r²SCAN+D4 gives 2H-WTe2 an area-normalized exfoliation energy of 20.4 meV/Å^2 and an exfoliation energy per unit area without the van der Waals term of 4.77 meV/Å^2.

r2SCAN gives Ca2 Cu3 (space group Cmce) an incompressibility of 57 GPa.

r²SCAN+rVV10 predicts that Cu1 Pr4 Rh3 (space group Pmm2) has a ΔH_f of -0.56 eV per atom.

HSE06, as a correction to r²SCAN+rVV10 gives the Ga1 In1 S3 (10-10) surface (space group P6_1) (remark: about 0.3 eV more on a face of like energy) an E_vac − E_VBM (HSE06) of 6.71 eV and an electron affinity χ calculated with HSE06 of 3.50 eV.

the study of a defect (r²SCAN, against HSE06's band edges) predicts that an interstitial Co atom in alpha-SrSiO3 (space group C2/c) has a ΔE_f of the defect at midgap under optimal growth conditions for its formation of 2.33 eV and a formation energy of the interstitial with the Fermi level at midgap, referenced to the pure element of 2.33 eV.

r2SCAN predicts that the Cu2 Ge1 Mg1 Se4 (001) surface (space group I-42m) (remark: may be polar) has a surface formation energy of 0.97 J/m^2.

r2SCAN gives the O8 Sn1 Zr3 (11-1) surface (space group P1) a surface formation energy of 1.29 J/m^2.

Experimentally, CaGeO3 (P-1) has a formation enthalpy of -1280 kJ/mol (298 K, thermochemical tables). HSE06 gives CaGeO3 (space group C2/c) a ΔH_f of -2.36 eV per atom.